First-principles data

SrCaF4 (P4/mmm); r2SCAN meta-GGA; calculated energy gap: 7.60 eV
P-copper tungsten sulfide; HSE06 hybrid DFT; calculated energy gap: 2.32 eV; vs observed: Cu2WS4 (I-42m): optical gap 2.1 eV (roughly, at an unstated temperature, by diffuse reflectance, on a powder)